Crystal & Symmetry & Case & Theory & Remark & Highest Γ-point phonon frequency [cm-1] & measured \\
\hline
ZnMgSiO4 & #74 & - & PET-OMat-S+D3(BJ) (machine-learned potential) & without LO-TO splitting & 775 & - \\
SnSi2Ge3 & #8 & biaxial ε∥ = -1%, (001) plane & r²SCAN & without LO-TO splitting & 473 & - \\
AlFeMnW & #216 & biaxial ε∥ = -1%, (001) plane & GGA-PBEsol & without LO-TO splitting & 370 & - \\
Ir2Ti2Ca & #139 & - & r²SCAN & without LO-TO splitting & 299 & - \\
GePb2Te3 & P-3m1 & at 6 GPa & GGA-PBEsol & without LO-TO splitting & 161 & - \\
Sn2RbCsO3 & #166 & -2.4% biaxial (10-10) strain at constant perpendicular cell length & HSE & without LO-TO splitting & 716 & - \\
CuRhLa2C & #123 & - & vdW-DF2 & without LO-TO splitting & 634 & - \\
Sr2MnO3 & Immm & +1% uniaxial strain along [010] & GGA-PBEsol & without LO-TO splitting & 519 & - \\
ZrScN & #187 & biaxial ε∥ = -0.75%, (11-20) plane & r²SCAN & without LO-TO splitting & 549 & - \\
ordered AlP0.25As0.5Sb0.25 & #111 & uniaxial strain ε = +1.2% along [110] & r²SCAN & without LO-TO splitting & 399 & - \\
AlIrF6 & #148 & - & HSE & without LO-TO splitting & 686 & - \\
Hf2SiN & #71 & - & r²SCAN & without LO-TO splitting & 674 & - \\
Cs2KPdCl5F & Cm & - & GGA-PBEsol & without LO-TO splitting & 453 & - \\
w-AlN & - & +0.75% [0001]/[1-100] shear strain & GGA-PBEsol & without LO-TO splitting & 715 & AlN (F-43m): highest zone-centre phonon 646 cm⁻¹ (film, infrared spectroscopic ellipsometry) \\
CdHg2ZnTe4 & P-4m2 & +2% biaxial strain in the (110) plane, other dimensions held & r²SCAN & without LO-TO splitting & 165 & - \\
chalcopyrite InAgSe2 & #122 & +1.5% biaxial (110) strain at constant perpendicular cell length & PET-OMat-S (machine-learned potential) & without LO-TO splitting & 183 & unstrained InAgSe2 (I-42d): highest zone-centre phonon 219 cm⁻¹ (single crystal, polarised far-infrared reflectivity at room temperature) \\
SnSrLi2Te2Se2 & #42 & - & GGA-PBEsol & without LO-TO splitting & 322 & - \\
Mo4NbSi & #38 & uniaxial strain ε = +1% along [001] & GGA-PBEsol & without LO-TO splitting & 313 & - \\
Ni2SrSi2N & #139 & uniaxial strain ε = +1% along [100] & MACE-MPA-0 (machine-learned potential) & without LO-TO splitting & 701 & - \\
GaAgTe2 & #160 & - & HSE & without LO-TO splitting & 236 & - \\
Au3Ag2 & C2/m & - & EAM (force field) & without LO-TO splitting & 152 & - \\
Pt2Cr & #71 & - & HSE & not the ground state; doubtful; without LO-TO splitting & 224 & - \\
NaPt2Se3 & R-3m & - & r²SCAN & without LO-TO splitting & 225 & - \\
La3N2S & #164 & - & GGA-PBEsol & without LO-TO splitting & 369 & - \\
ordered Co2Si0.5Ge0.5 & #74 & - & r²SCAN & without LO-TO splitting & 419 & - \\
PbSnSr2Si & #6 & lattice fixed to that of Sr2SnSiGe & PET-MAD-S 1.6 (machine-learned potential) & without LO-TO splitting & 332 & - \\
NbInO4 & #216 & lattice fixed to that of YNbO4 & r²SCAN & without LO-TO splitting & 875 & unstrained NbInO4 (P2/c): highest zone-centre phonon 817 cm⁻¹ (powder, Raman spectroscopy) \\
ScKSe2 & #166 & - & r²SCAN & without LO-TO splitting & 279 & - \\
ordered ZnS0.2Se0.8 & #160 & - & r²SCAN & without LO-TO splitting & 317 & - \\
ZnO2 & Pa-3 & -0.5% biaxial strain in the (110) plane & r²SCAN & without LO-TO splitting & 886 & - \\
MnW3 & #225 & - & r²SCAN & without LO-TO splitting & 223 & - \\
ScGd3C & #221 & - & r²SCAN & without LO-TO splitting & 205 & - \\